{"compound": "BiLaO₃", "space_group": "Pmm2, No. 25", "method": "PBE+D3(BJ)", "average volume per atom [Å³ per atom]": 18.2}
{"compound": "Cd₂SSe", "space_group": "P4̄m2, No. 115", "system": "(001) plane strained biaxially by -2.4%", "method": "DFT (PBE)", "average volume per atom [Å³ per atom]": 27.2}
{"compound": "MnFeNi", "space_group": "Imm2, No. 44", "system": "(001) plane strained biaxially by -1.2%", "method": "MACE-MPA-0 (machine-learned potential)", "average volume per atom [Å³ per atom]": 11.1}
{"compound": "CoAl2O4", "space_group": "Fd-3m", "method": "DFT (PBEsol)", "remark": "not the ground state", "average volume per atom [Å³ per atom]": 9.4}
{"compound": "B2 CuZr", "system": "[110] axis strained uniaxially by +1.6%", "method": "EAM (force field)", "average volume per atom [Å³ per atom]": 16.8}
{"compound": "InGa₃N₄", "space_group": "P3m1, No. 156", "system": "[0001] axis strained uniaxially by -3%", "method": "PET-OMat-S (machine-learned potential)", "average volume per atom [Å³ per atom]": 12.6}
{"compound": "GeSi₂O₆", "space_group": "C2, No. 5", "system": "[100] axis strained uniaxially by +3%", "method": "r2SCAN meta-GGA", "average volume per atom [Å³ per atom]": 13.1}
{"compound": "Co₃Ni₂Si₁₀", "space_group": "C2/m, No. 12", "method": "r2SCAN meta-GGA", "average volume per atom [Å³ per atom]": 12.6}
{"compound": "InGaN₂", "space_group": "Cm, No. 8", "system": "[010] axis strained uniaxially by -1.5%", "method": "GFN1-xTB (tight binding)", "average volume per atom [Å³ per atom]": 14.8}
{"compound": "Nb₂CN", "space_group": "P4/nmm, No. 129", "method": "DFT (PBE)", "average volume per atom [Å³ per atom]": 11.0}
{"compound": "Hf3CN2", "space_group": "C2/m", "system": "C2/m order with 39% unlike pairs", "method": "r2SCAN meta-GGA", "average volume per atom [Å³ per atom]": 11.8}
{"compound": "HT-lithium cobalt oxide", "system": "[0001] axis strained uniaxially by +1.5%", "method": "DFT-LDA", "average volume per atom [Å³ per atom]": 7.7, "experiment": "unstrained LiCoO2 (R-3m): volume 8.06 Å³/atom (diffraction)"}